Computed values

We ran rev-vdW-DF2 on fluorite cadmium fluoride in Fm-3m, cubic (-1.5% uniaxial strain along [111]) and found that its computed bandgap energy is 2.87 eV. When unstrained CdF2 (Fm-3m) is measured, the optical gap is 8.0 eV (reflection spectroscopy). When In2S3 (indium sulfide) in I41md, tetragonal is calculated with SCAN+rVV10, the computed bandgap energy is 2.26 eV. When In2S3 (I41/amd) is measured, the band gap is 2.12 eV (powder, optical characterisation). We ran r²SCAN on CaAlF6 in Fm-3m, cubic (+1.5% uniaxial strain along [111]) and found that its computed bandgap energy is 0.00 eV. We ran HSE on Ca2MgAsClI2 in Pm, monoclinic and found that its computed bandgap energy is 1.93 eV. When LiYF4 (YLF) in P4/mmm, tetragonal is calculated with TASK, the computed bandgap energy is 9.30 eV. In experiments on LiYF4 (scheelite, I41/a), the band gap is 10.0 eV. We ran HSE on TaPtAl in Imma, orthorhombic and found that its computed bandgap energy is 0.00 eV. We ran OFR2 on Zn2HfO4 in Cmmm, orthorhombic and found that its computed bandgap energy is 2.29 eV. We ran HSE on Ta2Ni4Al3Ga3 in I4/mmm, tetragonal and found that its computed bandgap energy is 0.00 eV.